DFT results

When Hf₂N₂Se (space group P6₃/mmc, No. 194) is calculated with DSH, the calculated bandgap energy is 1.6 eV.
When AlB₄P₃As₂ (space group R3m, No. 160) (at 6 GPa) is calculated with DFT-HSE06, the calculated bandgap energy is 0.7 eV.
We ran DFT-PBEsol on GaAl₂InAs₂Sb₂ (space group Pm, No. 6) (remark: doubtful: the gap is so narrow that the bands may be crossed or inverted) and found that its calculated bandgap energy is 0.1 eV.
When Nb₅TaS₆ (space group P-31m, No. 162) (+3% biaxial strain in the (0001) plane) is calculated with HISS, the calculated bandgap energy is 0.0 eV.
When Al₂YSc₂N₅ (space group R3m, No. 160) is calculated with r2SCAN0, the calculated bandgap energy is 2.1 eV.
When CuAlTi₂ (space group P4/mmm, No. 123) (on the lattice of Ti2AlAg) is calculated with HSE12, the calculated bandgap energy is 0.0 eV.
We ran OFR2 on AlPt₇ (space group Fm-3m, No. 225) and found that its calculated bandgap energy is 0.0 eV.
We ran PBE0-1/3 on B₂PAs (space group I-42d, No. 122) (+1.6% biaxial strain in the (100) plane, other dimensions held) and found that its calculated bandgap energy is 2.9 eV.
We ran HSE12s on Ag₃PdTi₄ (space group P4/mmm, No. 123) and found that its calculated bandgap energy is 0.0 eV.
We ran DFT (LDA) on Al5C3N (space group P63mc) (+2% biaxial strain in the (0001) plane) and found that its calculated bandgap energy is 0.8 eV. Experimentally, unstrained Al5C3N (alloy, P63/mmc) has a band gap of 2.2 eV.
We ran DFT-HSE06 on TaTi₂GeSi₅ (space group C2, No. 5) and found that its calculated bandgap energy is 0.0 eV.
When GaAuPdHf (space group F-43m, No. 216) is calculated with DFT-r2SCAN, the calculated bandgap energy is 0.0 eV.
We ran DFT-HSE06 on IrPSe (space group Pmn2₁, No. 31) and found that its calculated bandgap energy is 1.6 eV.
We ran HISS on GaCd₂AgSe₂S₂ (space group Fmm2, No. 42) and found that its calculated bandgap energy is 2.2 eV.
We ran HSEsol on PtTi₃Hf₂ (space group R-3m, No. 166) and found that its calculated bandgap energy is 0.0 eV.
When AlSc₃C (space group P6₃/mmc, No. 194) (on the lattice of Sc3AlO) is calculated with HSE12, the calculated bandgap energy is 0.0 eV.
When M-type LuTaO4 (space group C2/c) (-1.5% uniaxial strain along [001]) is calculated with vdW-DF-cx, the calculated bandgap energy is 4.0 eV.
We ran DFT-PBEsol on Pd₅Mg (space group Cmmm, No. 65) (+2.4% biaxial strain in the (001) plane) and found that its calculated bandgap energy is 0.0 eV.
We ran DD-RSH-CAM on lanthanum zirconate (space group C2/m, No. 12) (on the lattice of Y2Zr2O7) and found that its calculated bandgap energy is 6.9 eV.
When ZnNi₄Sc (space group F-43m, No. 216) is calculated with HISS, the calculated bandgap energy is 0.0 eV.
When CaBaLi₂As₂ (space group P-3m1, No. 164) is calculated with DFT-HSE06, the calculated bandgap energy is 1.2 eV.
We ran r2SCAN+SOC on GeSiC (space group P3m1, No. 156) (-2% uniaxial strain along [0001]) and found that its calculated bandgap energy is 0.0 eV.
When ScCo4Zn (space group F-43m) (+4.5% uniaxial strain along [111]) is calculated with r2SCAN+rVV10, the calculated bandgap energy is 0.0 eV.
We ran DFT-PBEsol on PbSn₂Si (space group C2/m, No. 12) and found that its calculated bandgap energy is 0.0 eV.